PBE predicts that TiAl3 in Pmm2 has a near-Fermi-level density of states (DOS, window half-width ≈ 0.2 eV) of 0.665 states/eV per atom, a shear modulus (VRH average) of 62.87 GPa, a VRH-averaged elastic modulus E of 155.2 GPa, an E − E(I4/mmm) of 159.1 meV/atom, a ν_VRH of 0.234 and a longitudinal sound velocity v_l (polycrystalline) of 7.418 km/s. Experimentally, TiAl3 (DO_22, I4/mmm) has a Young's modulus of 216 GPa (298 K). Experimentally, TiAl3 (tI8, I4/mmm) has a shear modulus of 93 GPa (polycrystal, average of single-crystal constants). Experimentally, TiAl3 (I4/mmm) has a Poisson's ratio of 0.196 (ultrasonic pulse echo).